We ran r2SCAN+rVV10 on hexagonal ZrCo6Si5Ge (space group #183) and found that its theoretical band gap is 0.00 eV.
We ran PBEsol on rhombohedral In3GaC6N12 (space group #146) and found that its theoretical band gap is 2.06 eV.
When the orthorhombic Ga3PAsSb (100) surface (space group #44) (8.2 Å thick layer) is calculated with PBE, the theoretical band gap is 0.63 eV.
We ran HSE06@PBE on the tetragonal Cd3SeTe2 (100) surface (space group #119) (4.5 Å thick layer) and found that its theoretical band gap is 2.51 eV.
When rhombohedral indium aluminum oxide InAlO3 (space group #155) is calculated with PBE, the theoretical band gap is 2.32 eV.
Experimentally, GeO2 (P42/mnm) has a band gap of 4.68 eV (rutile, 10 K, optical absorption). When tetragonal germanium oxide is calculated with HSE06@PBE, the theoretical band gap is 2.96 eV.
We ran PBEsol on the trigonal ordered ZnS0.75Se0.25 (11-20) surface (space group #156) (9.6 Å thick layer) and found that its theoretical band gap is 2.33 eV.
When monoclinic Bi5SbTe9 (space group #8) is calculated with PBE0@PBE, the theoretical band gap is 1.04 eV.